{"compound": "CuP2", "space_group": "P21/c", "system": "+0.75% shear strain between [010] and [001]", "method": "DFT-PBE", "remark": "doubtful", "electron effective mass [mₑ]": 0.39}
{"compound": "tetragonal SrTiO3", "space_group": "I4/mcm", "system": "-2% biaxial strain in the (001) plane", "method": "GLLB-SC", "remark": "doubtful", "electron effective mass [mₑ]": 0.83, "experiment": "unstrained SrTiO3 (I4/mcm): electron mass = 1.5 m_e (single crystal, quantum oscillations)"}
{"compound": "β-Si₃N₄", "space_group": "P6₃/m", "system": "+1.6% strain applied along the [0001] axis", "method": "GLLB-SC", "electron effective mass [mₑ]": 0.41, "experiment": "Si3N4 (amorphous): electron mass = 0.5 m_e (film, approximate value)"}
{"compound": "GeSb2Te4", "system": "sheet", "method": "DFT-PBEsol", "remark": "doubtful", "electron effective mass [mₑ]": 0.11}
{"compound": "LaTeCl", "space_group": "P4/nmm", "system": "-1.2% strain applied along the [110] axis", "method": "DFT-r2SCAN", "electron effective mass [mₑ]": 0.43}
{"compound": "8H-ZnS", "system": "P = 4 GPa", "method": "DFT-PBEsol", "electron effective mass [mₑ]": 0.18, "experiment": "ZnS (phase not stated) at ambient pressure: electron mass = 0.28 m_e (at Γ)"}
{"compound": "SnSiO4", "space_group": "P2", "method": "DFT-PBEsol", "electron effective mass [mₑ]": 0.46}
{"compound": "MgCdSn2O6", "space_group": "R3", "method": "DFT (LDA)", "electron effective mass [mₑ]": 0.21}
{"compound": "Ba3ZrTi2O9", "space_group": "Pmm2", "system": "-2.4% uniaxial strain along [010]", "method": "DFT-r2SCAN", "electron effective mass [mₑ]": 0.88}
{"compound": "ScSbSeTe2", "system": "sheet, +4% biaxial strain in its plane", "method": "GLLB-SC", "electron effective mass [mₑ]": 0.35}
{"compound": "rutile (TiO₂)", "system": "(001) biaxial strain, ε = -1%", "method": "GFN1-xTB (tight binding)", "electron effective mass [mₑ]": 1.12, "experiment": "unstrained TiO2 (anatase, I41/amd): electron mass = 1 m_e (single crystal)"}
{"compound": "HfSiO₄", "space_group": "C2", "system": "using the TiSiO₄ cell parameters", "method": "PBE+U", "electron effective mass [mₑ]": 0.66}
{"compound": "tetragonal BaTiO₃", "space_group": "P4mm", "system": "(110) biaxial strain, ε = -1.2%", "method": "DFT-PBE", "electron effective mass [mₑ]": 0.64, "experiment": "unstrained BaTiO3 (P4mm): electron mass = 6.5 m_e"}
{"compound": "24R-SiC", "system": "(0001) biaxial strain, ε = -0.5%", "method": "GFN1-xTB (tight binding)", "electron effective mass [mₑ]": 0.58, "experiment": "unstrained SiC (α, P63mc): electron mass = 0.6 m_e (averaged effective mass)"}
{"compound": "ScN", "space_group": "P6₃/mmc", "system": "(0001) plane strained biaxially by +1.5%, remaining dimensions unchanged", "method": "GLLB-SC", "electron effective mass [mₑ]": 0.46}
{"compound": "ordered NaBr₀.₇₅Cl₀.₂₅", "space_group": "Pm3̄m", "method": "revPBE", "electron effective mass [mₑ]": 0.35}
{"compound": "rock-salt AlN", "system": "P = 1.5 GPa", "method": "DFT-r2SCAN", "electron effective mass [mₑ]": 0.39}
{"compound": "Sc3Ga2AlN6", "space_group": "C2/m", "method": "DFT-PBEsol", "electron effective mass [mₑ]": 0.45}
{"compound": "Zn₂Sc₂S₅", "space_group": "P3̄m1", "method": "PBE+D3(BJ)", "electron effective mass [mₑ]": 0.39}
{"compound": "MnMgOS", "space_group": "Cm", "method": "DFT-PBE", "electron effective mass [mₑ]": 0.29}
{"compound": "Pb₂ZrHfO₆", "space_group": "P4/mmm", "method": "DFT-PBEsol", "remark": "doubtful", "electron effective mass [mₑ]": 0.27}
{"compound": "InGa3Se2S2", "space_group": "P3m1", "system": "at 2 GPa", "method": "optB86b-vdW", "electron effective mass [mₑ]": 0.13}
{"compound": "CaTi₂SnO₆", "space_group": "Fm3̄m", "method": "DFT-PBE", "electron effective mass [mₑ]": 0.60}
{"compound": "MgHgI4", "space_group": "P-4m2", "method": "vdW-DF2", "electron effective mass [mₑ]": 0.35}
{"compound": "pyrochlore In₂Ge₂O₇", "system": "(001) plane strained biaxially by +2%, remaining dimensions unchanged", "method": "DFT-r2SCAN", "electron effective mass [mₑ]": 0.19}
{"compound": "KLiO₈I₂", "space_group": "R3̄m", "method": "DFT-PBEsol", "electron effective mass [mₑ]": 0.54}
{"compound": "Ba₂MgF₆", "space_group": "P3̄m1", "method": "DFT-PBE", "electron effective mass [mₑ]": 0.50}
{"compound": "NaCuS", "space_group": "P4/nmm", "method": "DFT (LDA)", "remark": "doubtful: the gap is so narrow that the bands may be inverted", "electron effective mass [mₑ]": 0.09}
{"compound": "beta-Sb₂O₃", "system": "(010) biaxial strain, ε = +0.5%", "method": "DFT-PBEsol", "electron effective mass [mₑ]": 0.53}
{"compound": "Tl₆ClBr₅", "space_group": "C2/m", "method": "DFT-r2SCAN", "remark": "doubtful", "electron effective mass [mₑ]": 0.24}
{"compound": "Ag2PbGeTe4", "space_group": "Ama2", "system": "-2.4% biaxial strain in the (001) plane, other dimensions held", "method": "AM05", "remark": "doubtful: the gap is so narrow that the bands may be inverted", "electron effective mass [mₑ]": 0.31}
{"compound": "YLuSi₂O₇", "space_group": "C2/m", "method": "revTPSS", "electron effective mass [mₑ]": 0.47}